Calculated properties

Lu6WBi2 (P-62m) | DFT-r2SCAN | bulk modulus 64 GPa
Ba24Sr11InO36 (Pm) | DFT-r2SCAN | bulk modulus 76 GPa
BaAu (Pnma) | DFT-r2SCAN | bulk modulus 34 GPa
Ti4ZnAl11 (P4/mmm) | DFT-r2SCAN | bulk modulus 116 GPa
CaV(PO4)2 (C2/m) | r2SCAN+U | bulk modulus 83 GPa
Ca4LaO(BO3)3 (Cm) | DFT-r2SCAN | bulk modulus 103 GPa
Fe2CoAl (P4/nmm) | DFT-r2SCAN | bulk modulus 164 GPa
Li2Zn2TeO6 (C2/m) | DFT-r2SCAN | bulk modulus 90 GPa
ScInTe3 (Cmc21) | r2SCAN+rVV10 | bulk modulus 27 GPa
Bi4As2Se3 (P-3m1) | DFT-r2SCAN | bulk modulus 30 GPa
bismutocolumbite (BiNbO4) | DFT-r2SCAN | bulk modulus 88 GPa
perite (PbBiO2Cl) | r2SCAN+rVV10 | bulk modulus 58 GPa; vs expt.: PbBiO2Cl (tetragonal Sillen X, I4/mmm): bulk modulus = 56 GPa (powder, 300 K, high-pressure synchrotron XRD)